With HSE03, we obtain for tetragonal Ta3W2Co in P4/mmm (remark: without LO-TO splitting) a maximum zone-center phonon frequency (no LO-TO splitting) of 232 cm⁻¹.
Calculations on Si4GeSn3 in Cm (-2% uniaxial strain along [100]) with SevenNet-l3i5 (machine-learned potential) (remark: without LO-TO splitting) yield a maximum zone-center phonon frequency (no LO-TO splitting) of 421 cm⁻¹.
Calculations on orthorhombic scandium monogermanide in Cmcm (sheared by +1.5% between the [001] and [100] axes) with GGA-PBEsol (remark: without LO-TO splitting) yield a maximum zone-center phonon frequency (no LO-TO splitting) of 272 cm⁻¹.
Calculations on Sc5RuAl4 in P4/mmm with GGA-PBEsol (remark: without LO-TO splitting) yield a maximum zone-center phonon frequency (no LO-TO splitting) of 322 cm⁻¹.
Calculations on orthorhombic WMoIrPt in Pmmm with DFT-LDA (remark: without LO-TO splitting) yield a maximum zone-center phonon frequency (no LO-TO splitting) of 190 cm⁻¹.
With PET-OMat-S (machine-learned potential), we obtain for hexagonal silver fluoride in P63/mmc (remark: without LO-TO splitting) a maximum zone-center phonon frequency (no LO-TO splitting) of 292 cm⁻¹.
Calculations on tetragonal CaCu2SiS4 in I-42m (uniaxially strained by +1.6% along [100]) with r²SCAN+D3(BJ) (remark: without LO-TO splitting) yield a maximum zone-center phonon frequency (no LO-TO splitting) of 531 cm⁻¹.
Calculations on orthorhombic Gd2MnFe2 in Immm with GGA-PBEsol (remark: without LO-TO splitting) yield a maximum zone-center phonon frequency (no LO-TO splitting) of 229 cm⁻¹.
Calculations on hexagonal Na3Sr3AsSb2 in P-62m with DFT-LDA (remark: without LO-TO splitting) yield a maximum zone-center phonon frequency (no LO-TO splitting) of 210 cm⁻¹.
With r2SCAN meta-GGA, we obtain for cubic Mg6TiO8 in Fm-3m (uniaxially strained by +0.75% along [001]) (remark: without LO-TO splitting) a maximum zone-center phonon frequency (no LO-TO splitting) of 670 cm⁻¹.
With HSE06 hybrid DFT, we obtain for rhombohedral Sc6YInO12 in R-3 (in the unit cell of Sc6YGaO12) (remark: without LO-TO splitting) a maximum zone-center phonon frequency (no LO-TO splitting) of 696 cm⁻¹.
With GGA-PBEsol, we obtain for Sc2ZnGeN4 in I-4 (+2.4% biaxial strain in the (110) plane) (remark: without LO-TO splitting) a maximum zone-center phonon frequency (no LO-TO splitting) of 664 cm⁻¹.
Calculations on tetragonal InGa6AlN8 in P-42m with r2SCAN meta-GGA (remark: without LO-TO splitting) yield a maximum zone-center phonon frequency (no LO-TO splitting) of 743 cm⁻¹.
Calculations on WZ indium phosphide with GGA-PBEsol (remark: without LO-TO splitting) yield a maximum zone-center phonon frequency (no LO-TO splitting) of 326 cm⁻¹. As measured, InP (zinc blende (B3), F-43m) has a highest zone-centre phonon of 306.9 cm⁻¹ (confocal micro-Raman).
Calculations on orthorhombic ScAl2GaN4 in Pmm2 with GGA-PBEsol (remark: without LO-TO splitting) yield a maximum zone-center phonon frequency (no LO-TO splitting) of 696 cm⁻¹.
With GGA-PBEsol, we obtain for monoclinic CsRbIn2Cl6 in Cm (remark: without LO-TO splitting) a maximum zone-center phonon frequency (no LO-TO splitting) of 304 cm⁻¹.
Calculations on orthorhombic InGa2Al2N5 in Imm2 with GGA-PBEsol (remark: without LO-TO splitting) yield a maximum zone-center phonon frequency (no LO-TO splitting) of 744 cm⁻¹.
Calculations on monoclinic CuNbO3 in C2/m ((001) biaxial strain, ε = -1%) with HSE06 hybrid DFT (remark: without LO-TO splitting) yield a maximum zone-center phonon frequency (no LO-TO splitting) of 925 cm⁻¹.
With r2SCAN meta-GGA, we obtain for tetragonal LiCu2BiS4 in I-42m (remark: without LO-TO splitting) a maximum zone-center phonon frequency (no LO-TO splitting) of 406 cm⁻¹.
With rVV10, we obtain for monoclinic B2S2Te9 in C2 (remark: without LO-TO splitting) a maximum zone-center phonon frequency (no LO-TO splitting) of 511 cm⁻¹.
Calculations on orthorhombic Cu2CdSiS2Se2 in Fmm2 with PBEsol+D3 (remark: without LO-TO splitting) yield a maximum zone-center phonon frequency (no LO-TO splitting) of 482 cm⁻¹.
With GGA-PBEsol, we obtain for tetragonal FePt2Ni in P4/mmm ((001) biaxial strain, ε∥ = +1%, ε⊥ = 0) (remark: without LO-TO splitting) a maximum zone-center phonon frequency (no LO-TO splitting) of 225 cm⁻¹.
With SevenNet-0 (machine-learned potential), we obtain for Sc2CS in R3m (+2% biaxial strain in the (0001) plane, other dimensions held) (remark: without LO-TO splitting) a maximum zone-center phonon frequency (no LO-TO splitting) of 481 cm⁻¹.
Calculations on V8N in Fm-3m with GGA-PBEsol (remark: without LO-TO splitting) yield a maximum zone-center phonon frequency (no LO-TO splitting) of 668 cm⁻¹.